omega-titanium by GFN1-xTB (tight binding) => shear modulus (Hill average) 40.62 GPa, Young's modulus (Hill average) 111.3 GPa, energy relative to the hcp structure 153.8 meV/atom, Poisson's ratio (Hill average) 0.370, longitudinal speed of sound in a polycrystal 6.722 km/s, transverse speed of sound in a polycrystal 3.055 km/s [experimental value: shear modulus 60 GPa (polycrystal, resonant ultrasound), Young's modulus 152 GPa (polycrystal, resonant ultrasound); Ti (P63/mmc): longitudinal speed of sound 6130 m/s (293 K), transverse speed of sound 3.12 km/s (commercially pure); Ti (hcp, P63/mmc): Poisson's ratio 0.33]
PbSc2ZrO6 (space group I-42m) by SevenNet-l3i5 (machine-learned potential) => volume 12.9 Å³ per atom
Ba2TiSnO6 (space group Fm-3m) by LDA (VWN) => computed smallest direct gap 2.659 eV
Ge2 Hf1 Si2 Ti1 (space group F222, #22) by GGA-PBE => longest distance from Hf to its first shell of neighbours 2.908 Å
AlB2-type yttrium diboride, ε_biax = +1.6% in the (0001) plane by WC => density of states within about 0.2 eV of the Fermi level 0.320 states/eV per atom, mean Fermi velocity 6.020 10⁵ m/s
niobium zirconium carbide NbZrC2 (space group P4/mmm, #123) by GGA-PBEsol => density 7.326 g/cm³, mean distance to the nearest neighbour 2.268 Å, lattice constant a 3.225 Å, lattice constant c 4.535 Å, mean distance from the Nb site to its 6 nearest neighbours 2.276 Å
Sn3Ge2Pb (space group P3m1) by revPBE => volume 34.5 Å³ per atom
magnesium lanthanum lutetium oxide MgLaLuO4 (space group I4mm, #107) by r²SCAN => volume 12.6 Å³ per atom
hafnium niobium nitride HfNb2N3 (space group C2/m, #12), constrained to the TaNb2N3 lattice by GGA-PBEsol => density of states within about 0.4 eV of the Fermi level 0.377 states/eV per atom
cobalt silver antimonide Co3Ag3Sb2 (space group P4mm, #99) by GGA-PBEsol => volume 15.6 Å³ per atom
B2PN (space group P-4m2) by GGA-PBEsol => bulk modulus 232 GPa
cesium rubidium tin chloride CsRbSnCl6 (space group F-43m, #216) by rSCAN (remark: doubtful) => hole mass (harmonic mean over directions) 1.586 m_e